## BaV₂O₆·H₂O (P2₁2₁2₁, no. 19)
HSE06 results
calculated direct band gap: 4.96 eV

## InHfPd₂ (Fm3̄m, no. 225)
SCAN results
formation enthalpy: -0.8 eV per atom

## tetragonal TlInSe2 (I4/mcm), on the r2SCAN+rVV10 structure
r2SCAN0 results
calculated energy gap: 2.0 eV
lab value: band gap = 1.22 eV (single crystal, 300 K, indirect)

## Cs₄GeP₄Se₁₂ (Pca2₁, no. 29)
r2SCAN-L results
volume per atom: 34 Å³ per atom
lab value: volume = 32.01 Å³/atom (293 K, diffraction)

## KOs2O6 (Fd-3m)
LAK results
spin contribution to the Os magnetic moment: 1.06 μ_B

## C15 V₂Hf (Fd3̄m, no. 227)
PBEsol results
stiffness matrix element C33: 163 GPa
stiffness matrix element C44: 2.3 GPa
stiffness matrix element C66: 2.3 GPa
lab value: C44 = 17 GPa (200 K, sound velocity)

## carbon (Fd3̄m, no. 227)
vdW-DF3-opt2 results
remark: without LO-TO splitting
highest Γ-point phonon frequency: 1298 cm⁻¹
lab value: highest zone-centre phonon = 1332 cm⁻¹ (diamond, single crystal, T2g, Raman)

## SmCsGeSe₄ (P2₁2₁2₁, no. 19), lattice parameters and atomic positions from r2SCAN+rVV10
PBE0 results
remark: 4f levels left out
calculated energy gap: 3.3 eV
lab value: band gap = 2.2 eV